BiRuO3 [R3c], Pd substituting for Ru, 25% Pd by GGA-PBEsol -> lattice parameter a 5.741 angstrom, lattice parameter c 12.72 angstrom, doped-site bond distance d_avg, averaged over the 6 nearest neighbours 2.150 angstrom
VSn2S3Se3 [Cm], sheet, 1 layer by PBE+D3(BJ) -> density of states within about 0.2 eV of the Fermi energy 0.365 states/eV per atom, near-EF spin polarization 69.90 %, maximum site-projected spin moment 1.042 Bohr magnetons
Si₄TiV [F222] by GGA-PBE -> density of states within about 0.2 eV of the Fermi energy 0.327 states/eV per atom
IrNbTa₂ [Fm3̄m] by DFT-LDA -> density of states within about 0.4 eV of the Fermi energy 0.547 states/eV per atom
MgTe₂Zn [R3m] by GGA-PBEsol -> lattice parameter a 4.404 angstrom, lattice parameter c 21.84 angstrom, mass per unit volume 4.683 g/cm3, mean nearest-neighbor separation 2.669 angstrom, average bond length from Zn to its 4 closest atoms 2.663 angstrom
AlBaNbO₆Sr [I4/mmm] by r²SCAN -> formation energy per atom -3.20 eV per atom
B2 MoW [Pm3̄m], (110) face, thickness t = 4.4 Å by r²SCAN -> surface energy 3.11 J m⁻²
BrCl₃Li₄ [Cmmm], neutral Br vacancy defect, 32-atom simulation cell by GGA-PBE -> net spin magnetic moment per cell 1 Bohr magnetons, maximum site-projected spin moment 0.015 Bohr magnetons
A-type Lu₂O₃ by PET-OMAD-S (machine-learned potential) -> average volume per atom 12.3 Å³/atom; vs lab value: Lu2O3 (I213): volume 13.94 Å³/atom (diffraction)
CrAs [Pnma], (010) surface, 7.2 Å film by PET-OMat-S (machine-learned potential) -> surface energy 1.27 J m⁻²
Cr, (111) film, about 11 Å thick, with Co for the outermost Cr by GGA-PBEsol -> calculated band-gap energy 0.00 eV
AlLi₄O₆Ta [Amm2], (010) face, thickness t = 10.3 Å by vdW-DF-C09 (remark: doubtful: it includes the strain energy of another functional's geometry) -> surface energy 0.79 J m⁻²
C₂CrTi [R3̄m], (112̄0) face, thickness t = 8.8 Å by r2SCAN+rVV10 -> density of states within about 0.2 eV of the Fermi energy 0.430 states/eV per atom
TiP-type HfP [P6₃/mmc], (112̄0) face, thickness t = 5.4 Å by GGA-PBEsol -> surface energy 1.99 J m⁻²
AsPSiZn [R3m], neutral antisite As on the P sublattice, 28-atom simulation cell by revPBE+D3(BJ) -> density of states within about 0.4 eV of the Fermi energy 0.084 states/eV per atom
K2BiSbO6 [R3] by MACE-MPA-0 (machine-learned potential) -> shear modulus (VRH average) 27.93 GPa, Young's modulus (Voigt–Reuss–Hill average) 72.80 GPa, ω_max(Γ) of the simulation cell 575.1 cm^-1, E_mix (ref. KSbO₃ and KBiO₃, both R3̄) 7.82 meV/atom, Poisson's ratio (Voigt–Reuss–Hill average) 0.303, longitudinal wave velocity of the polycrystalline aggregate 4.459 km/s
Co₂GeNiSi [P6̄m2], (112̄0) face, thickness t = 5.7 Å by GGA-PBE -> density of states within about 0.2 eV of the Fermi energy 1.217 states/eV per atom
Al₄As₃P [P4̄3m] by GFN1-xTB (tight binding) -> average volume per atom 21.5 Å³/atom
SiTeZr [P4/nmm], (100) face, thickness t = 20.4 Å by HSE (remark: doubtful: the step to a band edge, which was taken from another method's bands, may not hold here) -> vacuum work function 4.11 eV
BiSbSTe2 [R3m], neutral Sb-on-Bi antisite, 35-atom cell, from the pure elements by PET-MAD-S 1.6+D3(BJ) (machine-learned potential) -> energy of formation 0.35 eV
body-centered tetragonal In, (100) face, thickness t = 16.8 Å by DFT-LDA -> density of states within about 0.2 eV of the Fermi energy 0.427 states/eV per atom
As₂Pd₂Sr [P4/nmm], neutral Pd vacancy defect (5-fold site), 30-atom supercell, referenced to the pure elements by MACE-MPA-0 (machine-learned potential) -> energy of formation 1.28 eV
Ba₂Cu₃LaO₇ [Pmmm] by rSCAN (remark: doubtful) -> density of states within about 0.4 eV of the Fermi energy 0.293 states/eV per atom
AgAlLi₂ [F4̄3m], neutral antisite Ag on the Li sublattice (next to 4 Al and 4 Li), 32-atom simulation cell by WC -> density of states within about 0.4 eV of the Fermi energy 0.323 states/eV per atom